Computed values

Formula	Symmetry	System	Method	Remark	Result	expt.
Au2Na3Ag3Se4 (gold sodium silver selenide)	Cm	-	PBE	doubtful	hole mass (harmonic mean over directions) 0.354 m_e	-
ZrN	Fm-3m	on the lattice of TiN	RPBE	-	bulk modulus 584 GPa	unstrained ZrN (cubic rocksalt, Fm-3m): bulk modulus 249 GPa
Pb2SrIrO6 (lead strontium iridium oxide)	Fm-3m	at 9 gigapascals	PBEsol	-	lattice constant a 8.230 Å; density 9.415 g/cm³; mean distance to the nearest neighbour 2.113 Å; shortest distance from Sr to its first shell of neighbours 2.252 Å; longest distance from Sr to its first shell of neighbours 2.252 Å; change in volume -6.234 %	-
ordered Sn0.5Ge0.5Sb2Te4	Cm	-	PBE	-	density 5.831 g/cm³; mean distance to the nearest neighbour 2.880 Å; lattice constant a 13.88 Å; lattice constant b 6.154 Å; lattice constant c 12.45 Å; β of the conventional cell 114.4 °	-
WTiSi2 (tungsten titanium silicide)	Pm	under uniaxial strain of -0.8% in the [100] direction	PBE	-	density of states within about 0.4 eV of the Fermi level 0.553 states/eV per atom	-
Sc3FeBC3	Cm	-	PBE	-	density of states within about 0.2 eV of the Fermi level 0.494 states/eV per atom; spin polarisation near the Fermi level -15.20 %; largest spin moment on one atom 1.116 μB	-
6H-SiC	P63mc	-1% biaxial strain in the (10-10) plane	PBE	-	calculated smallest direct gap 3.103 eV	unstrained SiC (cubic, F-43m): smallest direct gap 6.0 eV (300 K)
Ta-Cu compound TaCu2	Fd-3m	-	PET-OMat-S (machine-learned potential)	-	volume 13.7 Å³/atom	-
TaRuCN	P-6	-	r²SCAN	-	volume 11.2 Å³/atom	-
GeSiCSn	P3m1	at 4 gigapascals	PBE	doubtful: the average over energy may be far from the value at the Fermi level itself, and can even change the other way	density of states within about 0.4 eV of the Fermi level 0.193 states/eV per atom	-
Janus SnSSe	-	-	r2SCAN+rVV10	-	volume 24.7 Å³/atom	-
anti-rutile dititanium nitride	-	under uniaxial strain of -3% in the [100] direction	GFN1-xTB (tight binding)	-	volume 12.3 Å³/atom	unstrained Ti2N (P42/mnm): volume 12.37 Å³/atom (diffraction)
Lu-In compound LuIn3	Pm-3m	-	WC	-	volume 23.3 Å³/atom	volume 23.59 Å³/atom (diffraction)
W2SeTe3	P-3m1	P-3m1 order with 20% unlike pairs	PBE+D3(BJ)	-	energy of formation -0.17 eV/atom	-
Cd2PI	P3m1	-	PBEsol	-	density 5.131 g/cm³; mean distance to the nearest neighbour 2.593 Å; lattice constant a 4.349 Å; lattice constant c 7.562 Å; mean distance from the Cd site to its first shell of neighbours 2.497 Å	-
mercurous nitrate	R3m	-	MACE-MPA-0 (machine-learned potential)	doubtful: it relaxed to a cell whose proportions differ from the given one's by over 8%	shear modulus (Hill average) 3.06 GPa; Young's modulus (Hill average) 8.73 GPa; elastic constant C11 56.62 GPa; elastic constant C12 53.84 GPa; elastic constant C13 6.68 GPa; elastic constant C33 11.18 GPa	-
InS	P63/mmc	-	PBE+D3	-	volume 26.6 Å³/atom	InS (Pnnm): volume 23.29 Å³/atom (diffraction)
FeCoPt2	R3m	-	PBEsol	-	density of states within about 0.2 eV of the Fermi level 1.145 states/eV per atom; mean Fermi velocity 3.151 10⁵ m/s; spin polarisation near the Fermi level -47.78 %; largest spin moment on one atom 2.782 μB; energy relative to the Cmmm structure 122.7 meV/atom	-
GeSi6C	Pm	-	PW91	doubtful: it includes the strain energy of another functional's geometry	energy of formation 0.22 eV/atom	-
rhombohedral aluminum carbide	-	-0.8% biaxial strain parallel to (0001)	PET-OMat-S (machine-learned potential)	-	volume 11.5 Å³/atom	unstrained Al4C3 (R-3m): volume 11.42 Å³/atom (diffraction)
RuCoSi2 (ruthenium cobalt silicide)	P21	-4.5% biaxial strain parallel to (001)	r²SCAN	-	calculated band gap 0.00 eV	-
Pb2TiSnO6 (lead titanium tin oxide)	P4/mmm	-	PW91	doubtful	mean electron mass 0.73 m_e	-
CsBaVO3 (cesium barium vanadium oxide)	Cmce	-	PBE+U	-	volume 20.3 Å³/atom	-
Li2BiNbO6	Amm2	-	SevenNet-0 (machine-learned potential)	-	volume 15.6 Å³/atom	-
GeBiSbS4	-	2D sheet, +2% in-plane biaxial strain	r2SCAN+rVV10	doubtful	ionization energy 5.97 eV	-
ordered Cd0.2Hg0.8S	Imm2	-	PBE0	-	calculated band gap 1.24 eV	-
CdZrN2	R-3m	-	MACE-MPA-0 (machine-learned potential)	-	volume 13.3 Å³/atom	-
ordered Ta0.5Nb0.5C	P-6	+2.4% biaxial strain parallel to (0001)	r²SCAN	-	density of states within about 0.4 eV of the Fermi level 0.469 states/eV per atom; energy relative to the unstrained cell 15.08 meV/atom; mean in-plane stress, positive in tension 8.537 GPa	-
Co-Cu compound Co2Cu	I4/mcm	-	PBE	-	net moment 1.11 μB/atom	-
NbSe2	-	sheet, -2.4% uniaxial strain in its plane, at right angles to a shortest lattice vector	revPBE	-	density of states within about 0.2 eV of the Fermi level 0.904 states/eV per atom; energy relative to the unstrained cell 4.846 meV/atom; uniaxial stress, positive in tension -1.793 N/m	-
MnFe3	Pm-3m	+1% biaxial strain in the (001) plane	MACE-MPA-0 (machine-learned potential)	-	volume 11.1 Å³/atom	-
ordered In1.5Ga0.5O3	R3	-	LDA	-	calculated band gap 1.03 eV	-